double perovskite NbAlSr2O6
functional: r²SCAN+rVV10
cell volume per atom: 11.7 Å³/atom

Hf2SbAsBi2 (P4mm)
functional: GGA-PBEsol
cell volume per atom: 24.3 Å³/atom

MnP-type WP, +1.5% biaxial strain in the (001) plane
functional: PET-OMAD-S (machine-learned potential)
cell volume per atom: 14.5 Å³/atom
experimental value: unstrained WP (Pnma): volume 14.39 Å³/atom (diffraction)

Bi2AuAgO4 (C2/m)
functional: r²SCAN+D4
cell volume per atom: 17.8 Å³/atom

ScLi2O6Cl (R-3)
functional: optB88-vdW
cell volume per atom: 9.3 Å³/atom

ordered PtS0.5Se0.5 (P-4m2), -3% uniaxial strain along [110]
functional: HSE
cell volume per atom: 19.9 Å³/atom

In2S3 (R-3c), -3% biaxial strain in the (11-20) plane
functional: GGA-PBEsol
cell volume per atom: 21.3 Å³/atom
experimental value: unstrained In2S3 (R-3c): volume 21.83 Å³/atom (diffraction)

AlNiCoNb (F-43m), at 6 GPa
functional: GGA-PBEsol
cell volume per atom: 12.5 Å³/atom

L11 CuPt (R-3m)
functional: MACE-MPA-0 (machine-learned potential)
cell volume per atom: 14.0 Å³/atom

Al3CuRu2 (P4/mmm)
functional: PET-MAD-S 1.6 (machine-learned potential)
cell volume per atom: 13.1 Å³/atom

NiCuV6 (Pm-3)
functional: GGA-PBEsol
cell volume per atom: 12.4 Å³/atom

TlNO3 (R3m)
functional: rMS-RPBEl
cell volume per atom: 20.7 Å³/atom
experimental value: TlNO3 (Pnma): volume 15.61 Å³/atom (300 K, diffraction)